Within PBEsol, SrCaZr2O6 [Pmn2_1] is found to have an energy of formation of -3.41 eV per atom. AuNa2AsS4 [Pmn21] was studied in PET-OMat-S (machine-learned potential), where its bulk modulus equals 23 GPa. Within GAM, Hg2GeTe4 [I-4] (-1% biaxial strain in the (100) plane) is found to have a volume of 37.1 Å³ per atom. Within PBEsol, Fe6InSi [R-3m] is found to have a density of states within about 0.2 eV of the Fermi level of 0.800 states/eV per atom, a spin polarisation near the Fermi level of -32.22 % and a largest spin moment on one atom of 2.413 μB. CdScRhPt [F-43m] was studied in vdW-DF-C09, where its density of states within about 0.2 eV of the Fermi level equals 0.542 states/eV per atom and its mean Fermi velocity equals 3.892 10⁵ m/s. Ti2Ag5 [R-3m] (at 12 GPa) was studied in PBEsol, where its volume equals 15.3 Å³ per atom. Within HSE06+D3(BJ), C [I4/mmm] is found to have a volume of 7.0 Å³ per atom. Experimentally, C (Fd-3m) has a volume of 5.67 Å³/atom (323 K, diffraction). fcc argon (at 1.5 GPa) was studied in vdW-DF3-opt1, where its computed band gap equals 8.82 eV. In the lab, Ar (Fm-3m) at ambient pressure shows an optical gap of 12.06 eV (n=1 exciton in vacuum-ultraviolet absorption). Within r2SCAN, K2InSbI6 [R3] is found to have a hole mass (harmonic mean over directions) of 0.143 m_e. Sc4Fe [I4/m] was studied in TASK, where its computed band gap equals 0.00 eV. H6VO3F3 [R3m] (at 6 GPa) was studied in PBEsol, where its lattice constant a equals 7.058 Å, its lattice constant c equals 7.145 Å, its density equals 2.618 g/cm³, its mean distance to the nearest neighbour equals 1.189 Å, its shortest distance from H to its first shell of neighbours equals 1.010 Å and its longest distance from H to its first shell of neighbours equals 1.010 Å. GdRhP [I41md] was studied in PBEsol+DMFT, where its largest lasting moment of a d shell in the paramagnet equals 0.025 μB, its largest instantaneous moment of a d shell equals 1.169 μB and its mass enhancement of the quasiparticles equals 1.042.